Computed values

1. V5MnSi2 (P-4m2, No. 115): r²SCAN length of lattice vector a 4.609 Å, c-axis lattice parameter 4.631 Å
2. Pd3Te4 (C2/m, No. 12), point defect Br_Te (4-fold site), 1/16 substitution: r²SCAN length of lattice vector a 13.29 Å, b 4.151 Å, c-axis lattice parameter 7.014 Å, average distance from the impurity site to the 4 nearest atoms 2.870 Å, volumetric strain based on volume per atom 0.197 %
3. Ti3TaAl2N2 (P3m1, No. 156): r²SCAN length of lattice vector a 2.980 Å, c-axis lattice parameter 13.77 Å
4. Cu2Co2Al7 (C2/m, No. 12): r²SCAN length of lattice vector a 5.997 Å, b 7.545 Å, c-axis lattice parameter 6.601 Å, volumetric mass density 4.940 g cm⁻³, mean nearest-neighbour distance 2.394 Å, lattice angle β of the conventional cell 102.5 °
5. thortveitite-type Sc2Si2O7, vanadium dopant on a Si site, 1/8 substitution: HSE06 length of lattice vector a 6.467 Å, b 8.547 Å, c-axis lattice parameter 4.745 Å, average distance from the impurity site to the 4 nearest atoms 1.775 Å, volumetric strain based on volume per atom 1.300 %
6. In4P2AsSb (I-4, No. 82), point defect C_As, 1/5 substitution: r²SCAN length of lattice vector a 6.060 Å, c-axis lattice parameter 12.10 Å, average distance from the impurity site to the 4 nearest atoms 2.235 Å, volumetric strain based on volume per atom -2.712 %
7. ScAuIn5 (P4/mmm, No. 123): r²SCAN length of lattice vector a 4.726 Å, c-axis lattice parameter 7.335 Å
8. NiAs-type PtSn (P63/mmc): PBEsol length of lattice vector a 4.122 Å, c-axis lattice parameter 5.442 Å; vs measured: a = 4.1, c = 5.432 Å (niggliite)
9. Ba2V3O9 (P21, No. 4): HSE06 length of lattice vector a 8.436 Å, b 5.877 Å, c-axis lattice parameter 9.373 Å, lattice angle β of the conventional cell 114.6 °; vs measured: a = 8.117, b = 5.97, c = 9.29 Å (single crystal, single-crystal diffraction, on the paper's own axes)
10. TiNbZn4 (F-43m, No. 216), point defect Cu_Zn, 1/16 substitution: r²SCAN (remark: doubtful: the cells may be in different spin or electronic states, so their differences needn't come from the stated change) length of lattice vector a 7.065 Å, average distance from the impurity site to the 6 nearest atoms 2.480 Å, volumetric strain based on volume per atom 0.081 %
11. Ag5Cd (C2/m, No. 12): r²SCAN length of lattice vector a 5.054 Å, b 8.839 Å, c-axis lattice parameter 5.046 Å, volumetric mass density 10.16 g cm⁻³, mean nearest-neighbour distance 2.916 Å, average distance from Cd to its 12 nearest neighbors 2.931 Å
12. Sr3Mg2 (P4/mmm, No. 123): r²SCAN length of lattice vector a 4.237 Å, c-axis lattice parameter 22.84 Å, volumetric mass density 2.522 g cm⁻³, mean nearest-neighbour distance 3.700 Å, minimum nearest-neighbour distance 3.638 Å
13. TiCoSi (P-62m, No. 189), point defect Mn_Ti, 1/9 substitution: r²SCAN length of lattice vector a 5.984 Å, c-axis lattice parameter 3.677 Å, average distance from the impurity site to the 15 nearest atoms 2.786 Å, volumetric strain based on volume per atom -0.508 %
14. AgInTe2 (I-42d), Cd substituting for In, 1 in 8: r²SCAN (remark: doubtful: the k-mesh, or the interpolation on it, may be too coarse) length of lattice vector a 6.518 Å, c-axis lattice parameter 12.80 Å
15. wurtzite ZnTe (P63mc), Nb substituting for Zn, 1 in 18: r²SCAN length of lattice vector a 4.340 Å, c-axis lattice parameter 7.096 Å, average distance from the impurity site to the 4 nearest atoms 2.775 Å, volumetric strain based on volume per atom 1.189 %
16. LaYInGa, thin (110)-oriented layer, roughly 8 angstroms thick: PBEsol length of lattice vector a 5.261 Å, b 7.440 Å, mean nearest-neighbour distance 3.126 Å, height difference Δz between the highest and lowest atoms 5.779 Å
17. Ba2PtZn3Ga4 (P-4m2, No. 115): r²SCAN length of lattice vector a 4.504 Å, c-axis lattice parameter 10.73 Å
18. LaCo2Ga5 (Immm): r²SCAN length of lattice vector a 4.009 Å, b 6.832 Å, c-axis lattice parameter 9.818 Å, volumetric mass density 7.477 g cm⁻³, mean nearest-neighbour distance 2.436 Å, minimum nearest-neighbour distance 2.254 Å
19. BaCu3O4 (Cmmm, No. 65), point defect Cs_Ba, 1/4 substitution: r²SCAN length of lattice vector a 5.471 Å, b 10.95 Å, c-axis lattice parameter 4.145 Å, average distance from the impurity site to the 8 nearest atoms 3.073 Å, volumetric strain based on volume per atom 3.905 %
20. LaScSe2, (11-20) film, about 12 Å thick (on the ordered crystal's own axes): PBEsol length of lattice vector a 6.887 Å, b 7.151 Å, mean nearest-neighbour distance 2.729 Å, height difference Δz between the highest and lowest atoms 10.19 Å
21. Cs2Li2ZrSe4 (C222, No. 21): HSE06 length of lattice vector a 6.400 Å, b 14.40 Å, c-axis lattice parameter 6.379 Å
22. CaIn2TiO6 (R3, No. 146): r²SCAN length of lattice vector a 5.448 Å, c-axis lattice parameter 14.53 Å
23. Sc3Ni8Sn (Cm): r²SCAN length of lattice vector a 8.384 Å, b 4.840 Å, c-axis lattice parameter 8.393 Å
24. alpha-Cr5Al8 (R3m, No. 160), point defect Fe_Cr (next to 3 Al and 9 Cr), 1/10 substitution: PBEsol length of lattice vector a 12.69 Å, c-axis lattice parameter 7.690 Å, average distance from the impurity site to the 12 nearest atoms 2.467 Å, volumetric strain based on volume per atom -0.728 %